We ran r2SCAN on MgAg2SiS4 (I-42m) and found that its E_form is -0.78 eV per atom. In experiments on SSeSn (alloy, P-3m1), the band gap is 1.59 eV (nanostructure, diffuse reflectance). When SSeSn (No. 24) (with the lattice vectors of GeSSe) is calculated with PBEsol+D3, the calculated band gap is 1.39 eV. We ran PBEsol on CsF6I (No. 148) (biaxially strained by -2% in the (10-10) plane) and found that its V/N is 19.0 A^3/atom. When TiSn2S3Se3 (P3m1) is calculated with evGW@r2SCAN, the calculated band gap is 1.30 eV.